We ran GGA-PBEsol on O8SiSnZn4 in I-4 (remark: without LO-TO splitting) and found that its top optical phonon is 845 cm⁻¹.
We ran LDA on CNNbW in P3m1 (+1.5% isotropic strain within the (0001) plane) and found that its density of states within about 0.2 eV of the Fermi level is 0.167 states/eV per atom and its mean Fermi velocity is 3.176 10⁵ m/s.
When BaO6SrTi2 in P4/mmm (+1.5% isotropic strain within the (001) plane) is calculated with GGA-PBE, the calculated smallest direct gap is 1.973 eV. In the lab, BaO6SrTi2 (alloy, Pm-3m) shows a smallest direct gap of 3.96 eV (film, optical transmittance).
We ran MS2 on Li2TaSbO6 in P4/m and found that its energy of formation is -2.22 eV per atom.
When Ag3Zn in Cmmm is calculated with PET-MAD-S 1.6 (machine-learned potential), the bulk modulus is 85 GPa.
We ran GGA-PBEsol on B4Cr3Ga in Pmmm and found that its volume is 8.6 Å³ per atom.
We ran GGA-PBEsol on a 2D sheet of GeI2LaLu (+1.2% equibiaxial in-plane strain) and found that its mean electron mass is 0.24 electron masses.
When 4H-Ag in P6_3/mmc (ε_[1-100] = +0.75%, uniaxial) is calculated with GGA-PBE, the density of states within about 0.2 eV of the Fermi level is 0.272 states/eV per atom and the mean Fermi velocity is 13.56 10⁵ m/s.
When CSn in F-43m (constrained to the TiC lattice) is calculated with MS2, the mean electron mass is 0.31 electron masses.
When InLaO3 in P3m1 is calculated with SevenNet-l3i5 (machine-learned potential), the energy of formation is -2.37 eV per atom.
When LuTaO4 in P21/c is calculated with HSE06@PBE, the calculated band gap is 5.74 eV.
We ran r²SCAN on CuMgSn in F-43m and found that its density of states within about 0.2 eV of the Fermi level is 0.331 states/eV per atom, its mean Fermi velocity is 10.32 10⁵ m/s, its shear modulus (Hill average) is 40.72 GPa, its Young's modulus (Hill average) is 103.0 GPa, its elastic constant C11 is 124.4 GPa and its elastic constant C12 is 46.92 GPa.